Calculated properties

Calculations on V₃Te₄ (C2/m) with r2SCAN+rVV10 yield a mean atomic volume of 23.9 Å^3/atom. As measured, it has a volume of 22.29 Å³/atom (diffraction). Calculations on RbSc15O4 (P-6m2) with r²SCAN yield a G of 48 GPa and an E-modulus of 119 GPa. Calculations on BiGa₂AsO₆ (R3) with DD-r2SCANH with spin-orbit coupling yield an excess of the smallest direct bandgap over the fundamental bandgap at the DD-r2SCANH level of 0.06 eV. Calculations on δ-Pd2Al3 (P-3m1) with r²SCAN yield a compression modulus of 141 GPa. Calculations on SeO₂ (Ama2) with G0W0 with spin-orbit coupling yield a computed band gap of 5.63 eV. Calculations on the (100) surface of rock-salt NbC (Fm-3m) with r²SCAN yield a work function φ of 3.65 eV. Measurements on NbC (Fm-3m) find a work function of 3.8 eV. Calculations on the BaHgTe₂ (010) surface (P2₁/c) with r2SCAN+rVV10 yield a specific surface energy of 0.41 J m-2. Calculations on LuGeO₃ (P4₁2₁2) with r²SCAN yield a net spin moment of 0.00 Bohr magnetons per atom. With r2SCAN+rVV10, we obtain for CsHf2Ta5Bi (P4/nmm) a mean atomic volume of 24.4 Å^3/atom. With r²SCAN, we obtain for a hydrogen interstitial (Hᵢ) in CaAu₄ZnIn (I4̄m2) a single-atom hydrogen binding energy in the host of -0.46 eV, an effective volume of one added hydrogen atom of 8.2 Å3 and a Δμ_tot of the cell upon incorporation of a single H atom of 0.00 μ_B. Calculations on Mg₂₂SnTe₂₄ (Pmm2) with r²SCAN yield a compression modulus of 34 GPa. With r²SCAN, we obtain for RbMgAs (P4/nmm) a mean atomic volume of 28.6 Å^3/atom. With r2SCAN+rVV10, we obtain for Ag₂HgGeTe₃Se (Cm) a compression modulus of 38 GPa. Calculations on Cs3AuI2 (P-3m1) (against: Si) with G0W0@r2SCAN yield a computed Eg^QP (G₀W₀) of 5.28 eV. Calculations on Sc₅In₇Sn₈ (P4/m) with r²SCAN yield a crystal density of 6.95 g/cm³, an energy relative to the most stable decomposition products of 72 meV/atom, an E_coh of 3.45 eV atom⁻¹ and a density of states at the Fermi level of 0.45 per eV per atom. With DD-r2SCANH with spin-orbit coupling, we obtain for Ba2WMoO8 (I-4) a computed band gap of 7.18 eV. Calculations on Lu₂YC (R3̄m) with r2SCAN+D4 (remark: the magnetic order is undecided) yield a largest atomic magnetic moment of 0.42 μ_B, a magnetization of 0.09 T, an unsigned degree of spin polarisation at EF of 10 % and a min(E_non-FM) − EFM of 0.0 meV per magnetic atom. With r²SCAN, we obtain for CeGdSb₂ (R3̄m) a compression modulus of 56 GPa. With r²SCAN, we obtain for Ca3Si2Se6 (C2/m) a net spin moment of 0.00 Bohr magnetons per atom. Calculations on BaPtAu₂Ga₄ (P4/mmm) with GGA-PBEsol yield a G of 25 GPa and an E-modulus of 69 GPa. With r2SCAN+rVV10, against HSE06's band edges, we obtain for Zn on Al's site in Al2Te2Se (Cc) an ionization energy of the deepest defect level, measured from the nearer band edge of 0.73 eV and a zinc acceptor depth relative to the valence band edge of 0.73 eV. Calculations on Ca₂ScRu₂ (I4/mmm) with r²SCAN yield a computed band gap of 0.00 eV. With r²SCAN, we obtain for NaO (R3̄m) a compression modulus of 51 GPa. Calculations on Fe₆AlGe (P4/mmm) with r²SCAN yield a net spin moment of 1.84 Bohr magnetons per atom.